Simulation summary

Cu$_4$FeS$_5$ in I$\bar{4}$; DFT (LDA); magnetic moment: 0.24 μB per atom
Fe$_5$Ga$_2$Si in I4/mmm, (001) plane strained biaxially by +1.5%; DFT-PBEsol; magnetic moment: 0.30 μB per atom
Fe$_3$Sn in P6$_3$/mmc, uniaxial strain ∥ [1$\bar{1}$00]: -0.5%; DFT-HSE06; magnetic moment: 2.09 μB per atom; vs expt.: Fe3Sn (P63/mmc): net moment 1.7 μB/atom (at 2 K, by SQUID magnetometry, on a single crystal)
Pt2FeNi2Si2 in C2/m, spins up-up-down; LDA (VWN); magnetic moment: 0.09 μB per atom